Computed values

AuB₂Hf₂ (space group Cmmm) | DFT-r2SCAN | DOS within ~0.2 eV of E_F 0.378 states/eV per atom | Drude plasma energy ħω_p averaged over directions 5.612 eV | direction-averaged ρλ 10.87 10⁻¹⁶ Ω m²
hexagonal-diamond germanium, -3% [11̄00] uniaxial strain | Tersoff (force field) | volume per atom 22.2 Å³/atom; vs experimental value: unstrained Ge (Fd-3m): volume 22.63 Å³/atom (diffraction)